Q: What does r²SCAN+U give for K7Mn7Sb3O18 (space group P-1)?
A: The largest atom-resolved magnetic moment is 4.28 Bohr magnetons, the magnetisation μ0M is 0.00 T and the energy of the lowest non-ferromagnetic order relative to the ferromagnetic state is -19 meV per magnetic atom.

Q: What does DFT-r2SCAN give for K₂OsSbO₆ (space group Imma, orthorhombic)?
A: The largest atom-resolved magnetic moment is 1.28 Bohr magnetons, the magnetisation μ0M is 0.00 T and the energy of the lowest non-ferromagnetic order relative to the ferromagnetic state is -77 meV per magnetic atom.

Q: What does DFT-r2SCAN give for TiMnFe4Si2 (space group P4/mmm)?
A: The largest atom-resolved magnetic moment is 2.79 Bohr magnetons, the magnetisation μ0M is 0.00 T, the magnitude of the spin polarisation of the Fermi-level density of states is 0.0 % and the energy of the lowest non-ferromagnetic order relative to the ferromagnetic state is -10.8 meV per magnetic atom.

Q: What does DFT-r2SCAN give for TiVO₄ (space group Pnc2, orthorhombic)?
A: The largest atom-resolved magnetic moment is 0.81 Bohr magnetons, the magnetisation μ0M is 0.20 T and the energy of the lowest non-ferromagnetic order relative to the ferromagnetic state is 5 meV per magnetic atom.

Q: What does r²SCAN+rVV10 give for lead nickelate (space group Pnma, orthorhombic)?
A: The largest atom-resolved magnetic moment is 1.53 Bohr magnetons, the magnetisation μ0M is 0.00 T, the magnitude of the spin polarisation of the Fermi-level density of states is 0.0 % and the energy of the lowest non-ferromagnetic order relative to the ferromagnetic state is -90 meV per magnetic atom.

When PbFe0.5Nb0.5O3 (alloy, rhombohedral perovskite, R3) is measured, the ordered moment is 2.55 μB (polycrystal, for Fe, 4.2 K, neutron diffraction).
Q: What does r²SCAN+U give for Pb₂FeNbO₆ (space group Amm2, orthorhombic)?
A: The largest atom-resolved magnetic moment is 3.79 Bohr magnetons, the magnetisation μ0M is 0.00 T and the energy of the lowest non-ferromagnetic order relative to the ferromagnetic state is -125 meV per magnetic atom.

Task: estimate the r²SCAN+U result for manganese fluorotitanate (space group R-3, rhombohedral).
Answer: largest atom-resolved magnetic moment 4.26 Bohr magnetons, magnetisation μ0M 0.00 T and energy of the lowest non-ferromagnetic order relative to the ferromagnetic state -1 meV per magnetic atom

Q: What does DFT-r2SCAN give for FeNbI₄F₂ (space group C2/m, monoclinic)?
A: The largest atom-resolved magnetic moment is 3.39 Bohr magnetons, the magnetisation μ0M is 0.00 T and the energy of the lowest non-ferromagnetic order relative to the ferromagnetic state is -9 meV per magnetic atom.

Q: What does DFT-r2SCAN give for GdCu₄Ag (space group F-43m, cubic) (remark: the magnetic order is undecided)?
A: The largest atom-resolved magnetic moment is 7.08 Bohr magnetons, the magnetisation μ0M is 0.00 T, the magnitude of the spin polarisation of the Fermi-level density of states is 0.0 % and the energy of the lowest non-ferromagnetic order relative to the ferromagnetic state is -2 meV per magnetic atom.

Q: What does r²SCAN+U give for Li₃Mn₂ReO₆ (space group C2/m, monoclinic)?
A: The largest atom-resolved magnetic moment is 4.11 Bohr magnetons, the magnetisation μ0M is 0.00 T, the magnitude of the spin polarisation of the Fermi-level density of states is 0.0 % and the energy of the lowest non-ferromagnetic order relative to the ferromagnetic state is -45.7 meV per magnetic atom.

Q: What does DFT-r2SCAN give for Mn3RhH (space group P63/mmc)?
A: The largest atom-resolved magnetic moment is 3.32 Bohr magnetons, the magnetisation μ0M is 0.00 T, the magnitude of the spin polarisation of the Fermi-level density of states is 0.0 % and the energy of the lowest non-ferromagnetic order relative to the ferromagnetic state is -264.7 meV per magnetic atom.

Task: estimate the DFT-PBE result for Ba₂PaHfO₆ (space group Fm-3m, cubic).
Answer: largest atom-resolved magnetic moment 0.67 Bohr magnetons, magnetisation μ0M 0.07 T, magnitude of the spin polarisation of the Fermi-level density of states 87 % and energy of the lowest non-ferromagnetic order relative to the ferromagnetic state 3 meV per magnetic atom

Task: estimate the r²SCAN+rVV10 result for Cs₂CoO₂ (space group C2/m, monoclinic).
Answer: largest atom-resolved magnetic moment 2.10 Bohr magnetons, magnetisation μ0M 0.00 T and energy of the lowest non-ferromagnetic order relative to the ferromagnetic state -120 meV per magnetic atom

Q: What does DFT-r2SCAN give for LiMnNiGe (space group F-43m, cubic)?
A: The largest atom-resolved magnetic moment is 3.74 Bohr magnetons, the magnetisation μ0M is 0.95 T, the magnitude of the spin polarisation of the Fermi-level density of states is 98 % and the energy of the lowest non-ferromagnetic order relative to the ferromagnetic state is 197 meV per magnetic atom.

Q: What does r²SCAN+U give for NaFeO₃ (space group R-3, rhombohedral)?
A: The largest atom-resolved magnetic moment is 2.68 Bohr magnetons, the magnetisation μ0M is 0.00 T and the energy of the lowest non-ferromagnetic order relative to the ferromagnetic state is -87.6 meV per magnetic atom.

Q: What does DFT-r2SCAN give for MgNi₁₁ (space group P4/mmm, tetragonal)?
A: The largest atom-resolved magnetic moment is 0.84 Bohr magnetons, the magnetisation μ0M is 0.65 T, the magnitude of the spin polarisation of the Fermi-level density of states is 67 % and the energy of the lowest non-ferromagnetic order relative to the ferromagnetic state is 40 meV per magnetic atom.

Q: What does DFT-r2SCAN give for Ba₃Rh₅Ir (space group P-3m1, trigonal)?
A: The largest atom-resolved magnetic moment is 0.42 Bohr magnetons, the magnetisation μ0M is 0.09 T, the magnitude of the spin polarisation of the Fermi-level density of states is 22 % and the energy of the lowest non-ferromagnetic order relative to the ferromagnetic state is 4 meV per magnetic atom.

Q: What does DFT-r2SCAN give for antiperovskite Mn₃PtN?
A: The largest atom-resolved magnetic moment is 3.39 Bohr magnetons, the magnetisation μ0M is 0.00 T, the magnitude of the spin polarisation of the Fermi-level density of states is 0.0 % and the energy of the lowest non-ferromagnetic order relative to the ferromagnetic state is -109 meV per magnetic atom.

Task: estimate the r²SCAN+U result for Sr₂MnCrO₆ (space group P4/mmm, tetragonal).
Answer: largest atom-resolved magnetic moment 2.50 Bohr magnetons, magnetisation μ0M 0.00 T and energy of the lowest non-ferromagnetic order relative to the ferromagnetic state -56 meV per magnetic atom

Task: estimate the DFT-r2SCAN result for Li₃Fe₅O₈ (space group P1, triclinic).
Answer: largest atom-resolved magnetic moment 3.55 Bohr magnetons, magnetisation μ0M 0.20 T and energy of the lowest non-ferromagnetic order relative to the ferromagnetic state -194 meV per magnetic atom

Task: estimate the DFT-PBE result for HfCoH₃ (space group Cmcm, orthorhombic).
Answer: largest atom-resolved magnetic moment 0.58 Bohr magnetons, magnetisation μ0M 0.00 T, magnitude of the spin polarisation of the Fermi-level density of states 0.0 % and energy of the lowest non-ferromagnetic order relative to the ferromagnetic state -4 meV per magnetic atom

Task: estimate the DFT-r2SCAN result for FeNiBe6 (space group Pmmm).
Answer: largest atom-resolved magnetic moment 1.21 Bohr magnetons, magnetisation μ0M 0.00 T, magnitude of the spin polarisation of the Fermi-level density of states 0.0 % and energy of the lowest non-ferromagnetic order relative to the ferromagnetic state -59.4 meV per magnetic atom

Task: estimate the DFT-r2SCAN result for SrCoNi₄ (space group Cmmm, orthorhombic).
Answer: largest atom-resolved magnetic moment 2.02 Bohr magnetons, magnetisation μ0M 0.53 T, magnitude of the spin polarisation of the Fermi-level density of states 65 % and energy of the lowest non-ferromagnetic order relative to the ferromagnetic state 25 meV per magnetic atom

Experimentally, MnB (Cmcm) has a saturation moment per atom of 0.77 μB (10 K, vibrating-sample magnetometry).
Q: What does DFT-r2SCAN give for manganese monoboride (space group Cmcm, orthorhombic)?
A: The largest atom-resolved magnetic moment is 2.16 Bohr magnetons, the magnetisation μ0M is 1.46 T, the magnitude of the spin polarisation of the Fermi-level density of states is 8 % and the energy of the lowest non-ferromagnetic order relative to the ferromagnetic state is 5 meV per magnetic atom.

Task: estimate the DFT-r2SCAN result for Sr₂CuPdO₄ (space group P2₁/m, monoclinic).
Answer: largest atom-resolved magnetic moment 0.51 Bohr magnetons, magnetisation μ0M 0.00 T and energy of the lowest non-ferromagnetic order relative to the ferromagnetic state -101 meV per magnetic atom

Q: What does DFT-r2SCAN give for K₂Li₃MnS₄ (space group Ibam, orthorhombic)?
A: The largest atom-resolved magnetic moment is 3.41 Bohr magnetons, the magnetisation μ0M is 0.00 T, the magnitude of the spin polarisation of the Fermi-level density of states is 0.0 % and the energy of the lowest non-ferromagnetic order relative to the ferromagnetic state is -189 meV per magnetic atom.

Task: estimate the r²SCAN+U result for CrVO₃F (space group P1, triclinic).
Answer: largest atom-resolved magnetic moment 2.39 Bohr magnetons, magnetisation μ0M 0.76 T and energy of the lowest non-ferromagnetic order relative to the ferromagnetic state 13 meV per magnetic atom

Task: estimate the DFT-PBE result for Co₂BeAl₂ (space group I4/mmm, tetragonal).
Answer: largest atom-resolved magnetic moment 0.08 Bohr magnetons, magnetisation μ0M 0.03 T, magnitude of the spin polarisation of the Fermi-level density of states 5 % and energy of the lowest non-ferromagnetic order relative to the ferromagnetic state 0.0 meV per magnetic atom

Task: estimate the DFT-r2SCAN result for Mn₂CuBi₂ (space group P-6m2, hexagonal).
Answer: largest atom-resolved magnetic moment 4.13 Bohr magnetons, magnetisation μ0M 0.88 T, magnitude of the spin polarisation of the Fermi-level density of states 5 % and energy of the lowest non-ferromagnetic order relative to the ferromagnetic state 99.4 meV per magnetic atom

Task: estimate the rev-vdW-DF2 result for Cs₂TaCl₆ (space group Fm-3m, cubic).
Answer: largest atom-resolved magnetic moment 0.54 Bohr magnetons, magnetisation μ0M 0.04 T, magnitude of the spin polarisation of the Fermi-level density of states 100 % and energy of the lowest non-ferromagnetic order relative to the ferromagnetic state 22 meV per magnetic atom

Task: estimate the r²SCAN+rVV10 result for RbBiFe₂O₅ (space group Cmc2₁, orthorhombic).
Answer: largest atom-resolved magnetic moment 3.47 Bohr magnetons, magnetisation μ0M 0.00 T and energy of the lowest non-ferromagnetic order relative to the ferromagnetic state -396 meV per magnetic atom

Q: What does r²SCAN+rVV10 give for Mn₂MoCl₇ (space group C2, monoclinic) (remark: the magnetic order is undecided)?
A: The largest atom-resolved magnetic moment is 4.41 Bohr magnetons, the magnetisation μ0M is 0.36 T and the energy of the lowest non-ferromagnetic order relative to the ferromagnetic state is -40 meV per magnetic atom.